Calculated properties

According to PET-OMAD-S (machine-learned potential), PbRbI2Br (space group P4/mmm, #123) has a volume of 46 Å³ per atom.
According to DFT-PBEsol, ScYN2 (space group P3m1, #156) ((0001) biaxial strain, ε = +1%) has a volume of 13 Å³ per atom.
According to PET-OMat-S (machine-learned potential), TiCrCN (space group P4/mmm, #123) (ε_[100] = -3%, uniaxial) (remark: not the ground state) has a volume of 9 Å³ per atom.
According to DFT-PBE, NbHfSr2O6 (space group P4/mmm, #123) (ε_[001] = +0.75%, uniaxial) has a volume of 14 Å³ per atom.
According to EAM (force field), AuCu3Mg2 (space group R-3m, #166) (remark: doubtful: it relaxed to a cell whose proportions differ from the given one's by over 8%) has a volume of 16 Å³ per atom.
As measured, NbO2 (I41/a) has a volume of 11.72 Å³/atom (diffraction). According to SevenNet-l3i5 (machine-learned potential), rutile NbO2 (space group P42/mnm) has a volume of 12 Å³ per atom.
According to PBE+D3(BJ), TaNbS2Se2 (space group P-6m2) has a volume of 20 Å³ per atom.
At the MACE-MPA-0 (machine-learned potential) level, CoNiSi4 (space group P4/mmm) (-3.6% biaxial strain in the (001) plane) shows a volume of 13 Å³ per atom.
In the lab, unstrained PAsO4 (Pnma) shows a volume of 12.71 Å³/atom (diffraction). At the PET-MAD-S 1.6+D3(BJ) (machine-learned potential) level, PAsO4 (space group Pnma, #62) ((100) biaxial strain, ε = -2%) shows a volume of 12 Å³ per atom.
According to DFT-r2SCAN, ordered InTe0.25Se0.5S0.25 (space group Fmm2, #42) has a volume of 29 Å³ per atom.
According to DFT-r2SCAN, ordered Hf0.5Zr0.5O2 (space group P-4m2, #115) ((100) biaxial strain, ε = -1.5%) has a volume of 11 Å³ per atom.
Experiment gives WO2 (P21/c) a volume of 11.09 Å³/atom (diffraction). At the DFT-r2SCAN level, rutile-type WO2 shows a volume of 11 Å³ per atom.
In experiments on unstrained SiO2 (Fd-3m), the volume is 15.04 Å³/atom (diffraction). According to Vashishta (force field), ideal beta-cristobalite SiO2 (ε_[001] = +2.4%, uniaxial) has a volume of 17 Å³ per atom.
At the MACE-MPA-0 (machine-learned potential) level, In5CuO8 (space group F-43m, #216) (ε_[001] = +1%, uniaxial) shows a volume of 14 Å³ per atom.
According to DFT-PBEsol, NiCoMn2P2 (space group Pmn21, #31) ((001) biaxial strain, ε = +4.5%) has a volume of 12 Å³ per atom.
At the DFT-PBEsol level, ordered Zr0.75Ti0.25S2 (space group I-42m, #121) shows a volume of 20 Å³ per atom.
Measurements on BiFeO3 (R3c) at ambient pressure find a volume of 12.40 Å³/atom (10 K, diffraction). At the DFT-PBEsol level, BiFeO3 (space group R3m) (at 12 GPa) shows a volume of 11 Å³ per atom.
At the PET-MAD-S 1.6 (machine-learned potential) level, AlYSe3 (space group R-3c, #167) shows a volume of 23 Å³ per atom.
In experiments on Te (P3121), the volume is 33.77 Å³/atom (diffraction). According to PBE+D3+SOC, trigonal Te (space group P3121) has a volume of 34 Å³ per atom.
At the DFT-PBEsol level, Mg3SeTe2 (space group Imm2, #44) shows a volume of 31 Å³ per atom.
At the EAM (force field) level, Al2CuNi (space group P-6m2, #187) (remark: doubtful: it relaxed to a cell whose proportions differ from the given one's by over 8%) shows a volume of 14 Å³ per atom.
Experiment gives unstrained MgO (Fm-3m) a volume of 9.35 Å³/atom (300 K, diffraction). At the DFT-PBEsol level, MgO ((111) biaxial strain, ε = +1.5%) shows a volume of 10 Å³ per atom.
In experiments on TaInO4 (P2/c), the volume is 11.98 Å³/atom (diffraction). At the PET-MAD-S 1.6 (machine-learned potential) level, TaInO4 (space group Cmmm, #65) shows a volume of 12 Å³ per atom.
At the DFT-PBE level, AlGa2ScO6 (space group Cm, #8) ((100) biaxial strain, ε = -1.5%) shows a volume of 11 Å³ per atom.
At the DFT-PBE level, Zn6TeS2Se3 (space group C2, #5) shows a volume of 23 Å³ per atom.
According to MACE-MPA-0 (machine-learned potential), ordered PbS0.5Se0.5 (space group P4/mmm, #123) has a volume of 29 Å³ per atom.
At the WC level, L21 AlRu2Ta (under an applied pressure of 15 GPa) shows a volume of 14 Å³ per atom.
At the DFT-PBE level, TiTa2NbC4 (space group P2/m) (+0.8% uniaxial strain along [010]) shows a volume of 11 Å³ per atom.
Measurements on unstrained SbNbO4 (Pna21) find a volume of 13.47 Å³/atom (diffraction). According to DFT-r2SCAN, stibiocolumbite (SbNbO4) ((001) biaxial strain, ε = -1%) has a volume of 13 Å³ per atom.
According to DFT-r2SCAN, Ti2CN (space group Pmm2, #25) ((100) biaxial strain, ε = +2.4%) has a volume of 11 Å³ per atom.
At the DFT-r2SCAN level, ordered In0.25Al0.75P0.5As0.5 (space group Pmm2, #25) (ε_[100] = +1.6%, uniaxial) shows a volume of 23 Å³ per atom.
Experiment gives ZrO2 (P21/c) a volume of 11.74 Å³/atom (diffraction). At the SevenNet-0 (machine-learned potential) level, ZrO2 (space group I4/m, #87) shows a volume of 15 Å³ per atom.